Within PBEsol, BaSrMg2In6 in C222 is found to have a V/N of 27.9 Å^3/atom.
Li5NBr2 in Immm (-1.5% biaxial strain in the (001) plane) was studied in PBEsol, where its V/N equals 16.5 Å^3/atom.
In the lab, RuSe2 (Pa-3) shows a volume of 17.41 Å³/atom (diffraction). Within rev-vdW-DF2, hexagonal ruthenium diselenide (RuSe2) in P6_3/mmc is found to have a V/N of 20.2 Å^3/atom.
Zr6PdBi2 in P-62m was studied in HSE06, where its V/N equals 22.5 Å^3/atom.